ordered Mg$_{0.5}$Zn$_{0.5}$O in R$\bar{3}$m, rhombohedral, -2.4% [1$\bar{1}$00] uniaxial strain by rev-vdW-DF2 → E$_{strain}$ 4.468 meV atom⁻¹, stress along the uniaxial loading direction (positive for tension) -6.001 GPa
ordered ReS0.75Se1.25 in P3m1 by PBE+D3(BJ) → calculated energy gap 0.00 eV
Ru4Pb3Si in R3 by PET-MAD-S 1.6 (machine-learned potential) → mean atomic volume 17.8 Å³ per atom
orthorhombic magnesium germanium nitride in Pna2$_1$, orthorhombic, (001) plane strained biaxially by -1.5% by PBE → lowest optical phonon frequency at Γ (imaginary shown as negative) 154.4 cm^-1, orientationally averaged electronic relative permittivity ε$_r$,∞ 4.968, long-wavelength refractive index n$_∞$ averaged over polarisation directions 2.229
ordered SnPbSe$_{1.5}$Te$_{0.5}$ in Pmmm, orthorhombic by PET-OMat-S (machine-learned potential) → lowest optical phonon frequency at Γ (imaginary shown as negative) -73.81 cm^-1
PbHg4Se5 in Imm2 by MACE-MPA-0 (machine-learned potential) → lowest optical phonon frequency at Γ (imaginary shown as negative) 13.45 cm^-1
ScGaAlN$_3$ in Imm2, orthorhombic, +2% (001) biaxial strain, out-of-plane dimension fixed by PBE → E$_{strain}$ 12.34 meV atom⁻¹, average in-plane stress (tensile positive) 9.678 GPa
Ba2SrZr2Nb2O12 in R-3m by LAK → calculated energy gap 2.77 eV
ordered Ta$_{0.25}$Nb$_{0.75}$As$_{0.5}$P$_{0.5}$ in Cm, monoclinic by revPBE (remark: doubtful: it includes the strain energy of another functional's geometry) → formation energy from the elements -0.76 eV/atom
AgAlS$_2$ (silver aluminum disulfide) in P3m1, trigonal by PBE+D3(BJ) → mean atomic volume 18.2 Å³ per atom [measured: volume 18.14 Å³/atom (diffraction)]
cubic lanthanum trihydride, +0.5% [110] uniaxial strain by revPBE (remark: doubtful) → DOS within ~0.2 eV of E$_F$ 0.020 states/eV per atom
BiAsSe$_2$Te, two-dimensional (2D) nanosheet by HSE06 → ionisation energy 5.85 eV